Computed values

rutile MgF2 in P42/mnm was studied in PBEsol (remark: doubtful: it includes the strain energy of another functional's geometry), where its formation energy per atom equals -3.54 eV/atom. Measurements on it find a formation enthalpy of -1124.2 kJ/mol (sellaite, 298.15 K).
Within PET-OMAD-S+D3(BJ) (machine-learned potential), wurtzite gallium(III) nitride in P63mc is found to have a formation energy per atom of -0.68 eV/atom. Experimentally, GaN (P63mc) has a formation enthalpy of -160 kJ/mol (298 K, thermochemical tables).
Si4GeC3 in P3m1 was studied in r²SCAN, where its formation energy per atom equals 0.03 eV/atom.
Within PBE+D3(BJ), ordered SnS0.5Se1.5 in C2/m is found to have a formation energy per atom of -0.40 eV/atom.
Within MACE-MPA-0+D3(BJ) (machine-learned potential), PtSnS in P213 is found to have a formation energy per atom of -0.61 eV/atom.
Within PBE+D3(BJ), SrSbSe3 in R-3 is found to have a formation energy per atom of -0.77 eV/atom.
D024 TiPd3 was studied in LDA (remark: doubtful: it includes the strain energy of another functional's geometry), where its formation energy per atom equals -0.66 eV/atom. Experiment gives it a formation enthalpy of -260 kJ/mol, or -0.6737 eV/atom (powder, direct synthesis calorimetry).
Within PBEsol, AuBe in P213 is found to have a formation energy per atom of -0.21 eV/atom.
TiTaSi2 in P-6m2 was studied in PBEsol, where its formation energy per atom equals -0.46 eV/atom.
Within PBEsol, AlIn3P2AsSb in Pmm2 is found to have a formation energy per atom of -0.19 eV/atom.
Within LDA, ScCu2N2I in P-6m2 (remark: doubtful: it includes the strain energy of another functional's geometry) is found to have a formation energy per atom of -0.47 eV/atom.
Within PET-OMAD-S (machine-learned potential), an atomically thin sheet of ordered GeSe0.5S0.5 is found to have a formation energy per atom of -0.21 eV/atom.
Within PBE, Mg2ZnSi2 in P2/c (remark: doubtful: it includes the strain energy of another functional's geometry) is found to have a formation energy per atom of 0.10 eV/atom.
CaMg4O5 in R-3m was studied in PBEsol, where its formation energy per atom equals -2.82 eV/atom.
TiRuO3 in R3c was studied in r2SCAN+rVV10 (remark: doubtful: it includes the strain energy of another functional's geometry), where its formation energy per atom equals -2.31 eV/atom.
Cd4SnSiO8 in F-43m was studied in r²SCAN, where its formation energy per atom equals -1.68 eV/atom.
BaIr2P2 in I4/mmm was studied in rSCAN (remark: doubtful: it includes the strain energy of another functional's geometry), where its formation energy per atom equals -0.93 eV/atom.
L10 AuCu in P4/mmm was studied in PET-OMAD-S (machine-learned potential), where its formation energy per atom equals -0.06 eV/atom. When AuCu (P4/mmm) is measured, the formation enthalpy is -18 kJ/mol (at 320 K, by liquid tin solution calorimetry).
Within PET-OMat-S (machine-learned potential), a sheet of PdNb2Se5S is found to have a formation energy per atom of -0.73 eV/atom.
β-BaCu2S2 was studied in rev-vdW-DF2 (remark: doubtful: it includes the strain energy of another functional's geometry), where its formation energy per atom equals -1.02 eV/atom.
Within WC, GeAs in I4mm (remark: doubtful: it includes the strain energy of another functional's geometry) is found to have a formation energy per atom of 0.02 eV/atom.
Hf5TiCr2N8 in I4/mmm was studied in PET-OMat-S (machine-learned potential), where its formation energy per atom equals -1.46 eV/atom.
Within MACE-MPA-0 (machine-learned potential), GeTiSn2O8 in R3m is found to have a formation energy per atom of -1.91 eV/atom.
LiMgPdHg in F-43m was studied in PBE, where its formation energy per atom equals -0.45 eV/atom.